When Al3LaPd in I4mm is calculated with PET-MAD-S 1.6 (machine-learned potential), the formation energy is -0.76 eV per atom.
Experiment gives unstrained SnO (P4/nmm) a volume of 18.13 Å³/atom (296 K, diffraction). We ran PBE+D3(BJ) on α-tin(II) oxide in P4/nmm (+1.2% biaxial strain in the (001) plane) and found that its average volume per atom is 17.8 A^3/atom.